Ag2SnTe2S (#36) was studied in HSE, where its calculated least direct gap equals 0.66 eV.
Within HSE, NaY2PS2 (#164) is found to have a calculated least direct gap of 2.40 eV and a calculated band gap with spin-orbit coupling of 1.41 eV.
Within r²SCANh, AgV2O6 (#2) is found to have a calculated least direct gap of 1.57 eV, a density of 4.87 g/cm³ and an energy above competing phases of 34 meV/atom.
Within r²SCANh, Sr3Be5ZnAs6 (#157) is found to have a calculated least direct gap of 2.01 eV, a calculated band gap with spin-orbit coupling of 1.20 eV, a density of 4.64 g/cm³ and an energy above competing phases of 24 meV/atom.
BaSiSe2S (Pnma) was studied in HSE, where its calculated least direct gap equals 2.83 eV and its calculated band gap with spin-orbit coupling equals 2.80 eV.
K3Er2IrS6 (#12) was studied in HSE (remark: 4f levels left out), where its calculated least direct gap equals 2.98 eV and its calculated band gap with spin-orbit coupling equals 2.92 eV.
In experiments on BaO (Fm-3m), the smallest direct gap is 3.98 eV (NaCl type, single crystal, 2 K, direct gap at X point). rock-salt BaO (Fm-3m) was studied in HSE, where its calculated least direct gap equals 3.32 eV.
Ba2B2O5 (barium pyroborate) (#4) was studied in r²SCAN, where its calculated least direct gap equals 4.90 eV.
In experiments on SnO (P4/nmm), the smallest direct gap is 2.27 eV. SnO (P63mc) was studied in HSE, where its calculated least direct gap equals 2.27 eV.
Measurements on TaIrSn (F-43m) find a smallest direct gap of 2.4 eV (powder, diffuse reflectance). Within HSE, TaIrSn (F-43m) is found to have a calculated least direct gap of 2.33 eV.
ZnTiV2O8 (#12) was studied in HSE, where its calculated least direct gap equals 3.79 eV, its density equals 3.87 g/cm³ and its energy above competing phases equals 43 meV/atom.
Re3MnGa2Al2Si4 (#99) was studied in HSE, where its calculated least direct gap equals 1.51 eV and its calculated band gap with spin-orbit coupling equals 0.94 eV.
Within HSE, BaPtTe2 (Cmcm) is found to have a calculated least direct gap of 0.20 eV and a calculated band gap with spin-orbit coupling of 0.07 eV.
Cr2TiO8 (#12) was studied in HSE, where its calculated least direct gap equals 2.80 eV.
Within r²SCAN+rVV10, Y3AgSiSe7 (R3) is found to have a calculated least direct gap of 1.52 eV.
Within r²SCAN, Ac2O3 (actinium(III) oxide) (#122) is found to have a calculated least direct gap of 2.76 eV and a calculated band gap with spin-orbit coupling of 2.44 eV.